Simulation summary

Al2Ni7Ca3 (No. 166) was studied in DFT (r2SCAN), where its average volume per atom equals 15.0 Å^3/atom.
KS2F9 (P-1) was studied in r2SCAN+rVV10, where its average volume per atom equals 14.1 Å^3/atom.
Within DFT (r2SCAN), SnIn8Mg5 (No. 82) is found to have an average volume per atom of 25.4 Å^3/atom.
Cs2MoF7 (C2/c) was studied in r2SCAN+U, where its average volume per atom equals 18.6 Å^3/atom.
Within DFT (r2SCAN), ordered Zr0.5Ti0.5Co2 (No. 216) is found to have an average volume per atom of 13.2 Å^3/atom.
Within DFT (r2SCAN), KAsClF3 (P-1) is found to have an average volume per atom of 19.0 Å^3/atom.
Within DFT (r2SCAN), Ba3Au3Ga2 (Cmcm) is found to have an average volume per atom of 29.0 Å^3/atom.
MnRuP (Amm2) was studied in DFT (r2SCAN), where its average volume per atom equals 12.7 Å^3/atom.
Pd2Ca2Sr (No. 15) was studied in DFT (r2SCAN), where its average volume per atom equals 29.1 Å^3/atom.
Within DFT (r2SCAN), Ca2MnAs2 (Ibam) is found to have an average volume per atom of 24.0 Å^3/atom.
CaCuAgGe2 (I-4m2) was studied in DFT (r2SCAN), where its average volume per atom equals 18.9 Å^3/atom.
Pd4Ba3Sb4 (No. 47) was studied in r2SCAN+rVV10, where its average volume per atom equals 27.0 Å^3/atom.
Within DFT (r2SCAN), GaMnZr (No. 38) is found to have an average volume per atom of 16.9 Å^3/atom.
Within r2SCAN+rVV10, C12H7CeN2O7 (No. 9) is found to have an average volume per atom of 10.0 Å^3/atom.
Li2PdPb (F-43m) was studied in DFT (r2SCAN), where its average volume per atom equals 16.9 Å^3/atom.
Within DFT (r2SCAN), Al6Y2La (No. 191) is found to have an average volume per atom of 22.1 Å^3/atom.
Within r2SCAN+U+rVV10, PbFe4As10O22 (P-1) is found to have an average volume per atom of 14.7 Å^3/atom. Measurements on it find a volume of 15.02 Å³/atom (diffraction).
Pd4MgSc2Y (No. 166) was studied in DFT (r2SCAN), where its average volume per atom equals 18.3 Å^3/atom.
Within DFT (r2SCAN), Na2SrUS4 (I-4m2) is found to have an average volume per atom of 24.6 Å^3/atom.
Within r2SCAN+rVV10, SnIn4S7 (No. 31) is found to have an average volume per atom of 27.4 Å^3/atom.
ZnCaRb2F6 (No. 225) was studied in DFT (r2SCAN), where its average volume per atom equals 15.6 Å^3/atom.
Within r2SCAN+U, Li2Cr2H3P4O16 (No. 1) is found to have an average volume per atom of 10.1 Å^3/atom.
Within r2SCAN+U, Nd3Ti3O8Se2 (P21/m) is found to have an average volume per atom of 15.4 Å^3/atom.
Cu5Pd2Rh (No. 139) was studied in DFT (r2SCAN), where its average volume per atom equals 12.7 Å^3/atom.
Within r2SCAN+rVV10, InRbS2 (No. 15) is found to have an average volume per atom of 29.4 Å^3/atom. Experiment gives it a volume of 29.33 Å³/atom (diffraction).
Within DFT (r2SCAN), AlPt2Sr2 (No. 43) is found to have an average volume per atom of 24.1 Å^3/atom.
Within DFT (r2SCAN), BaZnP2O7 (P-1) is found to have an average volume per atom of 13.1 Å^3/atom. When it is measured, the volume is 13.01 Å³/atom (diffraction).
Within DFT (r2SCAN), Co2Zr8C (No. 12) is found to have an average volume per atom of 19.1 Å^3/atom.
Within r2SCAN+U, CuSbBO5 (No. 15) is found to have an average volume per atom of 10.4 Å^3/atom.
HfFe2F8 (No. 121) was studied in r2SCAN+U, where its average volume per atom equals 11.8 Å^3/atom.
Within DFT (r2SCAN), La3Sc2Ga4 (C2/m) is found to have an average volume per atom of 26.1 Å^3/atom.
RbNpCl5 (C2/c) was studied in r2SCAN+U, where its average volume per atom equals 35.8 Å^3/atom.